Calculated properties

* In2Si3TeO12 (space group P2, monoclinic): HSE06 mean atomic volume 10.1 Å^3/atom
* Bi2GeTe4 (space group R-3m, rhombohedral): HSE06+D3 mean atomic volume 30.4 Å^3/atom; vs observed: volume 29.61 Å³/atom (diffraction)
* SbAsTe3 (space group Pnma, orthorhombic): r²SCAN+rVV10 mean atomic volume 31.6 Å^3/atom
* scandium zinc nitride Sc3ZnN (space group Pm-3m, cubic): r2SCAN mean atomic volume 16.9 Å^3/atom
* intermetallic Fe3Rh (space group Pm-3n, cubic): r2SCAN mean atomic volume 12.7 Å^3/atom
* HfB (hafnium monoboride) (space group Cmcm, orthorhombic): r2SCAN mean atomic volume 12.9 Å^3/atom
* potassium antimonide KSb (space group Pnma, orthorhombic): r2SCAN mean atomic volume 38.4 Å^3/atom; vs observed: KSb (P21/c): volume 37.95 Å³/atom (diffraction)
* rubidium thallium cadmium selenide RbTlCdSe3 (space group C2/c, monoclinic): r²SCAN+rVV10 mean atomic volume 32.2 Å^3/atom
* thallium silver iodide TlAgI2 (space group I4/mcm, tetragonal): r²SCAN+rVV10 mean atomic volume 32.9 Å^3/atom; vs observed: volume 33.30 Å³/atom (diffraction)
* NaCaLa2Rh4O12 (space group Pm): r2SCAN mean atomic volume 11.8 Å^3/atom
* CdPo (cadmium polonide) (space group F-43m, cubic): r²SCAN+rVV10 mean atomic volume 37.7 Å^3/atom; vs observed: volume 37.01 Å³/atom (diffraction)
* intermetallic Sc3Ru4Sn (space group Im-3m, cubic): r2SCAN mean atomic volume 16.2 Å^3/atom
* Cs4SCl2 (space group Cmmm, orthorhombic): r²SCAN+rVV10 mean atomic volume 48.1 Å^3/atom
* Pb2GeTa4O13 (space group P21, monoclinic): r2SCAN mean atomic volume 14.8 Å^3/atom
* lanthanum magnesium nitride La5Mg2N6 (space group P63/mmc, hexagonal): r2SCAN mean atomic volume 16.9 Å^3/atom
* Pb3SbTe2 (space group P-3m1, trigonal): r²SCAN+rVV10 mean atomic volume 33.1 Å^3/atom
* titanium oxide Ti3O2 (space group R-3c, rhombohedral): r2SCAN mean atomic volume 11.1 Å^3/atom
* sodium molybdenum oxide NaMoO2 (space group P-1, triclinic): HSE06 mean atomic volume 10.5 Å^3/atom
* nickel scandium nitride NiSc4N3 (space group P4/mmm, tetragonal): r2SCAN mean atomic volume 12.7 Å^3/atom
* BaSrScGaO5 (space group Cc, monoclinic): r2SCAN mean atomic volume 14.8 Å^3/atom
* titanium niobium oxide TiNbO4 (space group P21212, orthorhombic): r2SCAN mean atomic volume 11.0 Å^3/atom
* KGeH3 (germylpotassium) (space group Pnma, orthorhombic): r2SCAN mean atomic volume 16.7 Å^3/atom
* thulium sulfide Tm11S14 (space group C2/m, monoclinic): r2SCAN mean atomic volume 21.7 Å^3/atom
* SiS2-type beryllium dichloride: HSE06+D3 mean atomic volume 21.6 Å^3/atom; vs observed: volume 22.58 Å³/atom (diffraction)